First-principles data

According to PBEsol, Co4GeSi3 [#146] has a volume of 11.0 Å³/atom. At the PBEsol level, Fe3Co2Ni7 [#38] (+2% strain applied along the [001] axis) shows a longest distance from Fe to its first shell of neighbours of 2.535 Å and a mean transverse strain of -0.576 %. According to Stillinger-Weber (force field), ZnHgSe2 [#115] has a lowest optical phonon at the zone centre (negative if imaginary) of 81.29 cm⁻¹. According to PBEsol, CrCS [#31] (under uniaxial strain of -1.5% in the [001] direction, other dimensions fixed) has a mean distance to the nearest neighbour of 1.792 Å, a shortest distance from S to its first shell of neighbours of 1.708 Å and a longest distance from S to its first shell of neighbours of 1.708 Å. At the PET-OMAD-S (machine-learned potential) level, HfSn5N8 [#216] shows a shear modulus (Hill average) of 102.6 GPa, a Young's modulus (Hill average) of 259.5 GPa, an elastic constant C11 of 287.0 GPa, an elastic constant C12 of 132.4 GPa and an elastic constant C44 of 124.0 GPa. At the PET-OMAD-S (machine-learned potential) level, Sn5Si7 [#156] (biaxially strained by +1.6% in the (10-10) plane, cell otherwise fixed) shows an energy relative to the unstrained cell of 5.751 meV/atom and a mean in-plane stress, positive in tension of 2.165 GPa. At the HSEsol level, a sheet of HfSe2 (on the lattice of TiSe2) shows a computed smallest direct gap of 1.859 eV. According to PBE, Ag9InSn2 [#187] (biaxially strained by +2.4% in the (11-20) plane, cell otherwise fixed) has a mean distance to the nearest neighbour of 2.981 Å, a shortest distance from Ag to its first shell of neighbours of 2.943 Å and a longest distance from Ag to its first shell of neighbours of 3.205 Å. According to PBE, Pt4GeSi3 [#6] (-1% strain applied along the [010] axis) has a lattice constant a of 5.735 Å, a lattice constant b of 3.612 Å, a lattice constant c of 6.071 Å, a density of 12.37 g/cm³, a mean distance to the nearest neighbour of 2.448 Å and a shortest distance from Pt to its first shell of neighbours of 2.422 Å. Experiment gives TiO2 (anatase, I41/amd) an electron mass of 1 m_e (approximate). At the rev-vdW-DF2 level, TiO2-II (remark: doubtful) shows a mean electron effective mass of 2.01 m_e. At the SCAN level, AgCo2Sn [#216] shows a formation energy of 0.34 eV/atom. At the PET-OMat-S (machine-learned potential) level, Ti2MnSn [Fm-3m] shows a formation energy of -0.14 eV/atom. According to PET-MAD-S 1.6+D3(BJ) (machine-learned potential), ScB7N8 [Cm] has a volume of 9.4 Å³/atom. At the PBE+U level, CoAl4O7 [#15] shows a formation energy of -3.05 eV/atom. According to HSE06, K2MgSnF6 [#12] has a computed smallest direct gap of 4.048 eV. According to r2SCAN, Sn2GeSiO8 [#160] has a volume of 23.4 Å³/atom. Experimentally, unstrained TaN (P-62m) has a volume of 11.34 Å³/atom (diffraction). At the LDA level, TaN [P-62m] (-2% biaxial strain in the (0001) plane) shows a volume of 10.6 Å³/atom. According to PBEsol+U, TiTaO4 [#65] has a density of states within about 0.2 eV of the Fermi level of 0.440 states/eV per atom, a spin polarisation near the Fermi level of 62.15 % and a largest spin moment on one atom of 0.452 μB. At the PBEsol level, Fe6GaSn [#123] (10 GPa) shows a net magnetic moment of 1.66 μB/atom. At the PBE level, hexagonal YAlO3 (remark: doubtful: it includes the strain energy of another functional's geometry) shows an energy relative to the Pm-3m structure of -78.73 meV/atom. At the MACE-MPA-0 (machine-learned potential) level, PtCoSi4 [#166] shows a shear modulus (Hill average) of 42.98 GPa, a Young's modulus (Hill average) of 118.6 GPa, an elastic constant C11 of 215.8 GPa, an elastic constant C12 of 121.8 GPa, an elastic constant C13 of 141.6 GPa and an elastic constant C33 of 246.7 GPa. When Ba2HfS4 (I4/mmm) is measured, a = 4.834, c = 15.842 Å (powder X-ray diffraction). At the PBE level, Ba2HfS4 [#139] shows a lattice constant a of 4.964 Å, a lattice constant c of 15.78 Å, a density of 4.965 g/cm³ and a mean distance to the nearest neighbour of 2.678 Å. According to MACE-MPA-0 (machine-learned potential), MoReSe4 [P-6m2] (remark: doubtful: it includes the strain energy of another functional's geometry) has a formation energy of -0.38 eV/atom. According to PET-OMat-S (machine-learned potential), AgCuN [P63/mmc] (remark: without LO-TO splitting) has a highest zone-center phonon frequency of 476 cm-1. Experimentally, GdN (Fm-3m) at ambient pressure has a saturation moment per atom of 3.5 μB. At the r2SCAN level, GdN [#225] (4 GPa) shows a net magnetic moment of 3.50 μB/atom. At the PBEsol level, Mg2SmNd [#225] shows a volume of 29.3 Å³/atom. At the PBEsol level, WMoS2Se2 [P-3m1] shows a hole mass (harmonic mean over directions) of 1.103 m_e. At the PBE+U level, Li12Mg16Eu [#217] shows a computed gap between filled and empty bands at the mesh's k-points, which can be wider than the band gap (0 if under 0.1 eV) of 0.00 eV. At the PBEsol level, Cu2Mn2AsSb [#99] (+2.4% strain applied along the [001] axis) (remark: not the ground state) shows a lattice constant a of 3.749 Å, a lattice constant c of 6.474 Å, a density of 7.915 g/cm³, a mean distance to the nearest neighbour of 2.538 Å, a shortest distance from Mn to its first shell of neighbours of 2.430 Å and a longest distance from Mn to its first shell of neighbours of 2.983 Å. At the PET-OMat-S (machine-learned potential) level, Ru3Cu [#25] shows a lowest optical phonon at the zone centre (negative if imaginary) of 107.5 cm⁻¹. At the EAM (force field) level, AuCu2 [#139] (-0.5% strain applied along the [110] axis) shows a volume of 13.4 Å³/atom. At the PBE level, Zr4Mo5Fe3 [#12] (+1% strain applied along the [010] axis) shows a longest distance from Fe to its first shell of neighbours of 2.639 Å and a mean transverse strain of -0.340 %.